AlB2N2P [P3m1, #156]
functional: PBE
ΔH_f: -0.57 eV/atom

CsAgCl2 [Cmcm]
functional: LDA
remark: doubtful: it includes the strain energy of another functional's geometry
ΔH_f: -1.37 eV/atom

Ag-Cu-Au-Sn compound Ag3CuAu2Sn2 [Amm2, #38]
functional: PBE
remark: doubtful: it includes the strain energy of another functional's geometry
ΔH_f: 0.00 eV/atom

Sc4O3Se3 [P2/m, #10]
functional: SevenNet-0 (machine-learned potential)
ΔH_f: -2.34 eV/atom

V9Ru2Ni2Ge (vanadium ruthenium nickel germanide) [I4/mcm, #140]
functional: PBE
ΔH_f: -0.20 eV/atom

ZrTiO4 [Pmn21]
functional: PBE
ΔH_f: -3.19 eV/atom
experimental value: ZrTiO4 (alloy, Pbcn): formation enthalpy = -3.496 eV/atom (298.15 K, oxide-melt solution calorimetry)

TiWO5 (titanium tungsten oxide) [Pm, #6]
functional: r²SCAN
ΔH_f: -2.65 eV/atom

Na2Cd3Te4 (sodium cadmium telluride) [P-43m, #215]
functional: PBEsol
ΔH_f: -0.49 eV/atom